Calculated properties

crystal	symmetry	case	method	remark	result	experiment
O vacancy in the vicinity of the a-SiO2/a-Al2O3 interface	-	0.6 Å into the amorphous Al2O3 from interface 1, total charge 0, reaction: the O vacancy + H2 → 2 H on its cations	r²SCAN	one path at one site in one model; not checked against measurements	forward energy barrier 0.66 eV; reverse activation energy 1.82 eV; reaction energy -1.16 eV	-
Si	Fd-3m	Sb on Si's site at the perfect screw dislocation, Burgers vector 1/2⟨110⟩, line along ⟨110⟩, core structure: glide set, reconstructed with a double period, one defect per 15.4 Å of line	HSE06 on r2SCAN geometries	the same calculation in r2SCAN missed its lab check	dislocation binding energy of the defect with charge +1, positive if attractive 0.26 eV	-
gaseous MoSCl⁻	-	anion of: chlorosulfidomolybdenum	ωB97M-V//ωB97X-D3(BJ)	-	ground-state multiplicity 5	-
rearranged form of hydroxylated hexagonal La2O3(0001), with OH, after replacing 10.0 OH per nm² by F	-	removal of one surface atom as LaF3(g), 1.20 nm² cell	RPBE//r2SCAN+rVV10	not checked against measurements; a rebuilt layer, which a real surface needn't reach; an upper bound	E_rem, lowest value among the sites found, any ligands sourced from the surface 3.15 eV	-
monoclinic P21/c HfO2 with 3.12% cation-site Sr doping and 1.56% of O sites vacant for charge compensation	-	film constrained in plane to the (001) net of the polar phase, biaxially strained by -2%, own lowest-energy orientation, alloy modeled by one Hf31SrO63 SQS	r2SCAN+rVV10	not checked against measurements	energy above the polar Pca2_1 film -21.3 meV per formula unit	-
substrate-free Hf0.5Zr0.5O2 film 7 cation layers thick, cut parallel to the (112) plane of the tetragonal P42/nmc crystal	-	Miller indices referred to a 3.6 × 3.6 × 5.2 Å cell, alternating Hf and Zr planes, clean surface	r2SCAN+rVV10	not checked against measurements; the film left that phase as it relaxed, and what it became depends on the search	average bond distance in metal layer 1 counting inward from the surface (mean of top and bottom) 2.072 Å; average bond distance in metal layer 2 counting inward from the surface (mean of top and bottom) 2.088 Å; average bond distance in metal layer 3 counting inward from the surface (mean of top and bottom) 2.133 Å; average bond distance in metal layer 4 counting inward from the surface (mean of top and bottom) 2.127 Å	-
outward diffusion of H at the Ru(0001) surface	-	the most weakly bound atom of an adsorbed layer of 10.5 H atoms/nm² (6 per cell), with the others left on the surface, from its most stable site up to 2.15 Å deep to that on the surface, no tunneling	BEEF-vdW + harmonic transition-state theory on rescaled rev-vdW-DF2 geometries and vibrations	not checked against measurements; rough, as the saddle is mainly a motion of other atoms; the saddle leads to a state with another adatom moved	log₁₀ rate constant (s⁻¹) at 200 °C 12.8; log₁₀ rate constant (s⁻¹) at 300 °C 12.9; log₁₀ rate constant (s⁻¹) at 400 °C 13.0	-
the gas-phase reaction RuCl3 → RuCl2 + Cl	-	-	RPBE//PBE0-D3(BJ)	not checked against measurements; spin-orbit coupling is treated only roughly	enthalpy of reaction at 298 K 258.3 kJ/mol	-
second TS of Si-N bond scission by the NH2O⁻ ion in aqueous solution (Si(NH2)2(OH)-NHSiH3 cluster model of silicon nitride)	-	3 further explicit waters, etchant at 1 mol/L, associative path; at this point: H transfer	B3LYP-D4/C-PCM	-	length of the Si–N bond to the leaving group 1.957 Å; magnitude of the imaginary wavenumber 910 cm⁻¹	-
a free-standing (10-10) film of 12 cation layers cut from α (corundum, R-3c) Al2O3	-	indexed on a 4.8 × 4.8 × 13.0 Å cell, with 2 × (O replaced by 2 F) on each face per 62 Å² cell	r2SCAN+rVV10	not checked against measurements	effective coordination number (ECoN) of cation layer 1 from the higher-vacuum-level surface 3.9; effective coordination number (ECoN) of cation layer 2 from the higher-vacuum-level surface 5.1; effective coordination number (ECoN) of cation layer 3 from the higher-vacuum-level surface 5.8; effective coordination number (ECoN) of cation layer 4 from the higher-vacuum-level surface 5.8; effective coordination number (ECoN) of cation layer 5 from the higher-vacuum-level surface 5.8; effective coordination number (ECoN) of cation layer 6 from the higher-vacuum-level surface 5.8	-
low-density a-InGaZnO4 (ρ = 5.53 g/cm³)	-	O atom (bonded to 4 In; 3.87 Å from the defect) at an O vacancy (charge 0; the missing O was bonded to 1 In, 2 Ga and 1 Zn; nearest metals Zn at 1.5 Å, Ga at 1.7 Å, Ga at 2.3 Å, In at 2.4 Å and Ga at 3.7 Å)	LAK on r2SCAN geometries	such values missed their lab check; a learned potential made the glass	oxygen-17 quadrupolar coupling C_Q -2.67 MHz	-
Ga(NMe2)3 adsorbed on fluorinated bixbyite In2O3(111), with 10.1 F per nm²	-	intact molecule, surface coverage 0.56 nm^-2	r2SCAN+rVV10	the gap nearly closes, so it's sensitive to the cell and method; one of several forms of this termination; a bond of the surface opens	shortest bond from adsorbate N to surface In 2.24 Å; shortest bond from adsorbate Ga to surface F 1.88 Å; largest change in d(Ga–N) from the free to the adsorbed molecule 0.136 Å; largest change in d(C–N) from the free to the adsorbed molecule 0.049 Å; largest change in d(C–H) from the free to the adsorbed molecule -0.014 Å	-
a shorted capacitor of tetragonal (P4mm) PbTiO3 (001) between Pt(001) electrodes	-	25 cation planes thick, ending in TiO2, fcc Pt strained to fit the film, abrupt single-domain model	LDA on r2SCAN+rVV10 geometries	the same calculation in r2SCAN+rVV10 missed its lab check; a band edge may be pinned at the Fermi level; includes any change in the interface's bonding	ΔΦ_B for electrons (P away from electrode − P toward electrode) 0.44 eV	-
reaction of HF with SiBr(SiH3)3 in water to give HBr and SiF(SiH3)3	-	un-ionized molecules at 1 M in pure water, without explicit solvation	DLPNO-CCSD(T)/CBS//B3LYP-D4 plus ωB97M-V/SMD solvation	checked against only a few measurements; the continuum hydrates HF too weakly	G(products) − G(reactants) at 25 °C -0.7 kJ/mol	-
InAs	P63mc	1/3[2-1-10](0001) slip, shuffle set	HSE06 on r2SCAN geometries	not checked against measurements; the cell has little or no gap	γ_usf with in-plane atomic positions held fixed and relaxation along the plane normal 904 mJ/m²	-
Ta(CH3)3Cl2(ads) → Ta(CH3)3Cl(ads) + Cl(ads) on Al-terminated Al3Ta(110)	-	-	harmonic transition-state theory on RPBE//rev-vdW-DF2	-	base-10 logarithm of the per-site reverse rate constant in s⁻¹ at 300 °C and unit coverages 0.3; base-10 logarithm of the reactive sticking coefficient at 300 °C -12.1	-
Si3N4	-	recoiling N atom, β-Si3N4 structure, off the threefold axes, bonded to 3 Si, 182-atom cell at 0 K, kicked along [0.21 -0.78 0.57 1], 27° from pointing at a bonded neighbour, on a line that passes 0.8 Å from the Si atom 1.5 Å ahead, one trajectory after a recoil of 24.8 eV	RPBE on r2SCAN geometries	not checked against measurements	total formation energy of the relaxed residual defects 9.17 eV	-
gaseous TaEt⁻	-	quartet, anion of: ethyltantalum	B2GP-PLYP-D3(BJ)//ωB97X-D3(BJ)	the doublet is spin-contaminated, so the true gap may differ much	doublet-state electronic energy with respect to the quartet state 0.41 eV	-
reaction cyclo[CH2CH2CH2CHCH2CH2CHCH]* → cod* + H* on Al/Ir-terminated IrAl(110)	-	cod: 1,5-cyclooctadiene	rev-vdW-DF2	the barrier may be too low, as DFT didn't follow the whole path	TS C···H distance (bond cleavage) 1.53 Å; absolute value of the transition-state imaginary frequency, frozen slab 495 cm⁻¹; net Bader charge of the adsorbate at the transition state -0.36 e; change in forward activation energy on including zero-point energy -0.13 eV	-
L12 TaRh3	Pm-3m	-	RPBE	-	a 3.914 Å	a = 3.86 Å (diffraction)
clean molybdenum (110) surface	-	reaction MoO2(acac)2 → C10H13MoO6* + H* (by C-H scission; MoO2(acac)2 = bis(acetylacetonato)dioxomolybdenum) at a full inhibitor layer of acetic acid (bound by AcOH → C2H3O* + O* + ½ H2; 3.9 per nm²), less one molecule per cell,, 10 Pa gas pressure, 1.54 nm² cell	transition-state theory on optB88-vdW//r2SCAN+rVV10	not checked against measurements; no path to this product was searched; with estimated vibrations	log10 of the backward rate constant (s⁻¹) at 250 °C 5.3	-
the aqueous cleavage of the Si-N bond of Si(NH2)3-NHCH3 (a cluster model of SiCN) by H3PO4	-	3 further explicit waters, etchant at 1 mol/L, associative path	ωB97M-V/SMD//B3LYP-D4	this method missed its lab check	Gibbs free energy of the third intermediate (adduct) relative to the separated reactants at 25 °C -85.7 kJ/mol; TS4 Gibbs energy ΔG referenced to the separate reactants at 25 °C (Si–N bond rupture) -44.1 kJ/mol; relative free energy of the product complex (PC) at 25 °C, with the sum of the isolated reactants set to zero -145.0 kJ/mol	-
diffusion of the Rh self-interstitial along the Σ3 (111)[1-10] symmetric tilt grain boundary in CsCl-type RhAl	-	-	RPBE	not checked against measurements; the defect's lowest form includes an antisite, and might come apart	migration activation energy E_a,m parallel to [1-10] 0.92 eV; migration activation energy E_a,m parallel to [11-2] 0.92 eV; excess migration barrier over bulk for the easiest direction 0.44 eV; migration barrier in the easiest direction minus the bulk's, plus the segregation energy -4.60 eV	-
rutile TiO2 supercell (8 formula units) with 1 Al and 1 P substituting for Ti atoms	-	space group P1, lowest-energy configuration sampled, fully relaxed at zero pressure, a ≤ b in the parent rutile frame	LDA	not checked against measurements; the cell is polar, so this may be a frozen ferroelectric's response; undoped rutile TiO2 comes out much too soft; includes local shifts around the defects	ionic polarization P_ion (nominal charges) 28.0 μC cm⁻²	-